Calculated properties

Calculations on B11 TiAg with HSE06 (remark: doubtful) yield a mean Fermi velocity of 3.757 10⁵ m/s.
Calculations on ordered Ba₀.₂Ca₀.₈O [C2/m, No. 12] with PET-OMAD-S (machine-learned potential) yield a bulk modulus of 93 GPa.
Calculations on VRh [P2/m] (+1% biaxial strain in the (001) plane) with r²SCAN yield a density of states within about 0.2 eV of the Fermi level of 0.718 states/eV per atom, an energy relative to the unstrained cell of 3.717 meV/atom and a mean in-plane stress, positive in tension of 4.225 GPa.
Calculations on RbClF [I4/mmm, No. 139] with LDA yield a volume of 22.6 Å³/atom.
With SOGGA, we obtain for Na₅PS [P4/mmm, No. 123] a lowest optical phonon at the zone centre (negative if imaginary) of 90.77 cm⁻¹.
Calculations on ZnCdMgSe₃ [Cm, No. 8] with PET-OMAD-S (machine-learned potential) yield a lowest optical phonon at the zone centre (negative if imaginary) of 47.77 cm⁻¹, a mean lattice thermal conductivity at 300 K of 5.423 W/(m K) and a mean lattice thermal conductivity at 300 K with a single isotope of each element of 5.565 W/(m K).
With vdW-DF-cx, we obtain for GaAgSSe [R3m, No. 160] a density of states within about 0.2 eV of the Fermi level of 0.492 states/eV per atom.
With PBEsol, we obtain for scheelite-type strontium tungsten oxide (+1.5% [110] uniaxial strain) a volume of 14.5 Å³/atom.
Calculations on CaB₂C₂ [I4/mcm, No. 140] with LDA yield a volume of 10.0 Å³/atom.
With OFR2, we obtain for InB₃Sb₄ [Cm, No. 8] a density of states within about 0.2 eV of the Fermi level of 0.091 states/eV per atom.
Calculations on BaCa3S4 [P4/mmm] (at 2 GPa) with BEEF-vdW yield a volume of 25.6 Å³/atom.
With HSE06, we obtain for SnSi3Ge4 [P3m1] a formation energy of 0.08 eV/atom.
Calculations on ZnW₂O₄ [Fd-3m, No. 227] with r²SCAN (remark: without LO-TO splitting) yield a highest zone-center phonon frequency of 757 cm-1.
Calculations on TaNO [C2/m, No. 12] (-2.4% (001) biaxial strain) with r²SCAN (remark: without LO-TO splitting) yield a highest zone-center phonon frequency of 1018 cm-1. In the lab, unstrained TaNO (P21/c) shows a highest zone-centre phonon of 835 cm⁻¹ (powder, Raman at ambient conditions).
With optB88-vdW, we obtain for Al₂CuPt₂ [P3m1, No. 156] a volume of 16.2 Å³/atom.
With PBEsol, we obtain for ZnRuZr₂ [P4/mmm, No. 123] (remark: doubtful) a mean Fermi velocity of 3.413 10⁵ m/s.
Calculations on Al₃GaP₂Sb₂ [R3m, No. 160] ([11-20]–[1-100] shear strain: +1.2%) with r²SCAN yield a lowest optical phonon at the zone centre (negative if imaginary) of 46.34 cm⁻¹.
Calculations on Bi₂Ba₂O₂S₃ [C2/m, No. 12] (-1.5% (100) biaxial strain) with PBEsol yield a static dielectric constant of 34.5.
With r²SCAN, we obtain for Y3Sc3AuSi2 [P-62m] a theoretical band gap of 0.00 eV.
With MS-B86bl, we obtain for WNbGeSi3 [P4/mmm] a density of states within about 0.4 eV of the Fermi level of 0.248 states/eV per atom.
Calculations on Al₃As₂Sb [Pmn2₁, No. 31] with PBEsol yield a longitudinal speed of sound in a polycrystal of 5.335 km/s, a transverse speed of sound in a polycrystal of 3.000 km/s and an elastic Debye temperature of 340.8 K.
With r²SCAN, we obtain for VLuS₄ [C2/c, No. 15] a mean distance from the V site to its 6 nearest neighbours of 2.363 Å.
With PBEsol, we obtain for Ga₂AgW [P4/mmm, No. 123] a volume of 15.4 Å³/atom.
Calculations on In5N2As3 [Imm2] with HSE06 yield a formation energy of -0.04 eV/atom.
With vdW-DF-cx, we obtain for ZrTaHfSi₆ [P2, No. 3] (at the lattice parameters of HfTaVSi₆) a theoretical band gap of 0.00 eV.
With MACE-MPA-0 (machine-learned potential), we obtain for quaternary Heusler SnNiCoMn [F-43m, No. 216] (+0.5% (001) biaxial strain) a lowest optical phonon at the zone centre (negative if imaginary) of 168.7 cm⁻¹.
With r²SCAN, we obtain for TiNbTa₂N₄ [Pmm2, No. 25] (at the lattice parameters of Ta₂NbVN₄) a density of states within about 0.2 eV of the Fermi level of 0.436 states/eV per atom.
With HSE06, we obtain for Pt2CuAl5 [Pm] (on the lattice of Ni2CuAl5) a density of states within about 0.2 eV of the Fermi level of 0.233 states/eV per atom.
With PBEsol, we obtain for Ag2NaLiZn2Se4 [C222] (on the lattice of K2NaLiZn2Se4) a density of states within about 0.2 eV of the Fermi level of 0.056 states/eV per atom.
Calculations on Cd₂Zn₂MgTe₅ [P1, No. 1] with PBEsol yield a mean distance from Cd to its 4 nearest neighbours of 2.806 Å.
With SevenNet-0 (machine-learned potential), we obtain for In₂ZnCu₂Se₂S₃ [Cm, No. 8] a formation energy of -0.52 eV/atom.
Calculations on Ba3SiSe4O [R3m] with MACE-MPA-0 (machine-learned potential) yield a shear modulus (Hill average) of 15.06 GPa, a Young's modulus (Hill average) of 39.22 GPa, an elastic constant C11 of 69.59 GPa, an elastic constant C12 of 36.85 GPa, an elastic constant C13 of 19.71 GPa and an elastic constant C33 of 34.19 GPa.